Simulation summary

Calculations on stumpflite (PtSb) with DFT-r2SCAN yield a crystallographic density Dx of 12.59 g/cm³, a formation energy ΔEcp relative to the most competing phases of 7 meV atom⁻¹, an atomization energy per atom of 4.54 eV/atom and a Fermi-level density of states of 0.45 per eV per atom.
With r²SCAN+rVV10, we obtain for BrF₂Mo (space group Immm) a heat of formation of -1.9 eV/atom.
Calculations on B₄ScTa (space group Pmmm) with DFT-PBE yield a V/N of 9 A^3/atom.
Calculations on I₂Li₄O (space group I4/mmm) with DFT-PBE yield a net spin moment of 0.0 μB/atom.
Calculations on NiO₃Tc (space group R-3) with r²SCAN+U (remark: the magnetic order is undecided) yield a net spin moment of 0.0 μB/atom.
With DFT-r2SCAN, we obtain for Th4N4Se3 (space group Amm2) a V/N of 21 A^3/atom.
With DFT-PBE, we obtain for AsMo₆Os (space group Pm-3) a crystallographic density Dx of 11.32 g/cm³, a formation energy ΔEcp relative to the most competing phases of 70 meV atom⁻¹, an atomization energy per atom of 6.17 eV/atom and a Fermi-level density of states of 0.72 per eV per atom.
Calculations on tetragonal Mo₅Si₃ with DFT-PBE yield a V/N of 14 A^3/atom. In the lab, it shows a volume of 14.17 Å³/atom (diffraction).
Calculations on Cu₄KSeTe₃ (space group R-3m) with DFT-r2SCAN yield a theoretical bandgap of 0.0 eV.
Calculations on Ba₃Pb₅ (space group Cmcm) with DFT-r2SCAN yield a net spin moment of 0.0 μB/atom.
With r²SCAN+U, we obtain for Li₂NiO₃ (space group C2/m) (non-spin-polarized) a V/N of 8 A^3/atom.
With r²SCAN+rVV10, we obtain for Co₂Cs₃O₅ (space group Ama2) a crystallographic density Dx of 4.76 g/cm³, a formation energy ΔEcp relative to the most competing phases of 47 meV atom⁻¹ and an atomization energy per atom of 4.12 eV/atom.